Benchmark for ThPt2 (I4/mmm)

Band gap
- calculated, HLE17: 0.00 eV
- calculated, HSE06: 0.00 eV
- calculated, r2SCAN+D4: 0.00 eV
- calculated, PBEsol: 0.00 eV
- calculated, LDA: 0.00 eV
- calculated, SOGGA: 0.00 eV
- calculated, r²SCAN: 0.00 eV
- calculated, r2SCAN+rVV10: 0.00 eV
- lab: 0 eV (metallic, no gap)